- CuRhSr2O6, (100)-oriented slab, ~10 Å thick, outermost O replaced by N: hybrid DFT (HSE06) (remark: doubtful) calculated band gap 0.69 eV
- ordered CdSe0.8Te0.2(100) (space group I-4), slab thickness = 14.6 Å: HSE03 calculated band gap 1.33 eV; vs experimental value: CdSe0.8Te0.2 (alloy, P63mc): band gap 1.56 eV (film, optical absorption)
- IrTe5, (010)-oriented slab, ~8 Å thick, outermost Te replaced by Se: DFT (PBEsol) calculated band gap 0.00 eV
- vanadium dioxide (space group I4/m): HSE03 (remark: doubtful) calculated band gap 0.86 eV; vs experimental value: VO2 (P21/c): band gap 0.6 eV